{"formula": "cubic NbMo3", "sg": "No. 225", "xc": "PBEsol", "cell volume per atom [Å³ per atom]": 15.8}
{"formula": "tetragonal LiCuGa2Se4", "sg": "No. 82", "case": "+1.5% uniaxial strain along [110], other dimensions held", "xc": "HISS", "calculated Eg [eV]": 2.50}
{"formula": "monoclinic Na2LaScSeS3", "sg": "No. 6", "xc": "AM05", "heat of formation [eV/atom]": -1.80}
{"formula": "monoclinic GaAl3InBAs6", "sg": "No. 8", "xc": "GAM", "heat of formation [eV/atom]": 0.18}
{"formula": "tetragonal PbTiO3", "case": "+3% biaxial strain in the (110) plane", "xc": "SCAN+rVV10", "elastic strain energy [meV atom⁻¹]": 13.16, "average in-plane stress (σxx + σyy)/2 (tensile > 0) [GPa]": 5.730}
{"formula": "CuAlSe2", "sg": "P-4m2", "case": "on the lattice of CuAlS2", "xc": "PBEsol+D3", "calculated Eg [eV]": 1.25, "experiment": "unstrained CuAlSe2 (I-42d): band gap 2.6 eV"}
{"formula": "orthorhombic K2Te", "sg": "No. 63", "xc": "PET-OMat-S (machine-learned potential)", "cell volume per atom [Å³ per atom]": 40.7, "experiment": "K2Te (Fm-3m): volume 45.15 Å³/atom (diffraction)"}
{"formula": "tetragonal AlP", "sg": "No. 136", "xc": "LDA", "wavenumber of the lowest-lying optical phonon at the Brillouin zone centre (negative if imaginary) [cm⁻¹]": 41.50}
{"formula": "hexagonal SrCu3Zn2", "sg": "No. 191", "xc": "HSE06", "remark": "doubtful: it includes the strain energy of another functional's geometry", "heat of formation [eV/atom]": -0.12}
{"formula": "orthorhombic Ba2Sr2AsBiO", "sg": "No. 44", "xc": "PBEsol", "bulk elastic modulus [GPa]": 39}
{"formula": "rhombohedral ScIn3S6", "sg": "No. 146", "xc": "WC", "remark": "doubtful: it includes the strain energy of another functional's geometry", "heat of formation [eV/atom]": -0.91}
{"formula": "tetragonal GaAl2N3", "sg": "No. 119", "case": "-1% biaxial strain in the (001) plane", "xc": "PET-OMat-S+D3(BJ) (machine-learned potential)", "cell volume per atom [Å³ per atom]": 10.7}
{"formula": "orthorhombic Cd2Mg2S3Se", "sg": "No. 25", "xc": "r²SCAN", "calculated direct band gap [eV]": 2.305}
{"formula": "cubic Sr2Cu", "sg": "No. 225", "xc": "rev-vdW-DF2", "cell volume per atom [Å³ per atom]": 36.0}
{"formula": "orthorhombic Rb2Se", "sg": "No. 43", "case": "on the lattice of Cs2Se", "xc": "r²SCAN", "average nearest-neighbor distance [angstrom]": 3.445, "average nearest-neighbor distance at the 8-coordinate Rb site [angstrom]": 3.820}
{"formula": "trigonal ZnSiN2", "sg": "No. 156", "case": "-0.75% uniaxial strain along [11-20]", "xc": "MACE-MPA-0 (machine-learned potential)", "elastic strain energy [meV atom⁻¹]": 0.472, "applied uniaxial stress (σ > 0 for tension) [GPa]": -1.870}
{"formula": "Y2InP", "sg": "C2/m", "xc": "LDA", "calculated Eg [eV]": 0.00}
{"formula": "trigonal Sn3Mg3Se5Te", "sg": "No. 156", "xc": "LDA", "remark": "doubtful", "orientationally averaged effective hole mass (harmonic average) [m₀]": 0.514}
{"formula": "tetragonal NbRu2Fe", "sg": "No. 139", "xc": "LDA", "calculated Eg [eV]": 0.00}
{"formula": "rhombohedral CoZrF6", "sg": "No. 148", "xc": "PBEsol", "heat of formation [eV/atom]": -2.94}
{"formula": "hexagonal PtCdAg2", "sg": "No. 187", "xc": "r²SCAN", "resistivity–mean free path product in the basal plane [10⁻¹⁶ Ω m²]": 8.430, "out-of-plane (c-axis) ρλ product [10⁻¹⁶ Ω m²]": 16.80}
{"formula": "trigonal NbWSeTe3", "sg": "No. 156", "xc": "r2SCAN-L", "remark": "doubtful: it includes the strain energy of another functional's geometry", "heat of formation [eV/atom]": -0.40}
{"formula": "rhombohedral SrAg2Se2", "sg": "No. 166", "xc": "N12", "cell volume per atom [Å³ per atom]": 23.4}
{"formula": "damiaoite (PtIn2)", "xc": "SevenNet-l3i5 (machine-learned potential)", "cell volume per atom [Å³ per atom]": 22.7, "experiment": "volume 21.48 Å³/atom (diffraction)"}
{"formula": "GaAlN2", "sg": "P4/nmm", "case": "+3% shear strain between [110] and [001]", "xc": "PET-MAD-S 1.6 (machine-learned potential)", "isotropic average of the lattice thermal conductivity tensor at 300 K [W m-1 K-1]": 13.50, "lattice thermal conductivity κ⊥ (normal to c) at 300 K [W m-1 K-1]": 14.85, "c-axis component of the lattice thermal conductivity tensor at 300 K [W m-1 K-1]": 10.81, "mean phonon thermal conductivity κph at 300 K, excluding phonon-isotope scattering [W m-1 K-1]": 13.57}
{"formula": "In4GaAs5", "sg": "Imm2", "xc": "r²SCAN", "crystal density [g/cm³]": 5.502, "average nearest-neighbor distance [angstrom]": 2.569, "a [angstrom]": 4.255, "lattice constant b [angstrom]": 21.30, "c [angstrom]": 6.019, "average nearest-neighbor distance at the 4-coordinate As site [angstrom]": 2.608}
{"formula": "tetragonal BeZnSnSiAs4", "sg": "No. 82", "xc": "MACE-MPA-0 (machine-learned potential)", "bulk elastic modulus [GPa]": 68}
{"formula": "tetragonal AlN", "sg": "No. 136", "case": "-2% biaxial strain in the (110) plane", "xc": "r²SCAN", "relative change in the (110) interplanar spacing [%]": 1.185}
{"formula": "tetragonal CaPtCN", "sg": "No. 129", "xc": "LDA", "DOS within ~0.2 eV of EF [states/eV per atom]": 0.213}
{"formula": "orthorhombic La2O3", "sg": "No. 60", "xc": "r²SCAN", "heat of formation [eV/atom]": -3.63, "experiment": "La2O3 (hexagonal, P-3m1): formation enthalpy -428.7 kcal/mol, or -3.718 eV/atom (298.15 K)"}
{"formula": "trigonal Pb5HgS6", "sg": "No. 164", "xc": "HSE06", "cell volume per atom [Å³ per atom]": 25.5}
{"formula": "β-CsSiH3", "xc": "r²SCAN", "bulk elastic modulus [GPa]": 11}